Cu₂ZnSnSSe₃ (Cm, #8)
functional: r2SCAN
remark: doubtful: so small a gap may close between the k-points
calculated band gap: 0.04 eV
experiment: Cu2ZnSn(S0.25Se0.75)4 (alloy, kesterite, I-4): optical gap 1.1 eV (film, solar cell absorber, S/(S+Se) ratio by EDS, external quantum efficiency)

ScP (P6₃/mmc, #194)
functional: PBE
remark: doubtful
density of states within about 0.2 eV of the Fermi level: 0.070 states/eV per atom

ScBi₂FeO₆ (R3, #146), +2.4% biaxial strain in the (0001) plane
functional: PBEsol
strain normal to the (0001) plane: -1.863 %

wurtzite CdS (P6₃mc, #186), +3% biaxial strain in the (0001) plane, other dimensions held
functional: PBE
calculated band gap: 0.94 eV
experiment: unstrained CdS (P63mc): band gap 2.5 eV